DFT results

Within PET-OMat-S (machine-learned potential), cubic CeZrNi4 (F-43m) ((001) biaxial strain, ε = -1%) is found to have a strain energy of 1.377 meV/atom and a mean in-plane normal stress in the tension-positive convention of -1.554 GPa.
cubic C (carbon) (Fd-3m) was studied in GW (G0W0 from PBE), where its calculated band gap equals 5.49 eV. Experiment gives it a band gap of 5.5 eV (diamond).
Within DFT (LDA), cubic Mg2HfTiO6 (Fm-3m) is found to have a heat of formation of -2.89 eV/atom.
rhombohedral Mo6PbS8 (R-3) ((0001) biaxial strain, ε = +1.5%) was studied in SevenNet-0 (machine-learned potential), where its strain energy equals 2.358 meV/atom and its mean in-plane normal stress in the tension-positive convention equals 1.240 GPa.
trigonal CrVBi2 (P-3m1) was studied in DFT-PBE (remark: doubtful: it includes the strain energy of another functional's geometry), where its heat of formation equals 0.39 eV/atom.
hexagonal W3MoS8 (P-6m2) was studied in PBE+D3(BJ), where its heat of formation equals -0.97 eV/atom.
orthorhombic Hf4Sn2SiGeO16 (Pmmm) (uniaxial [010] strain of +1%) was studied in BLYP, where its electron effective mass equals 0.36 m_e.
Within DFT-PBEsol, SnSiC2 (P3m1) (-1.5% biaxial strain in the (0001) plane) (remark: without LO-TO splitting) is found to have an ω_max(Γ) of 809 cm^-1.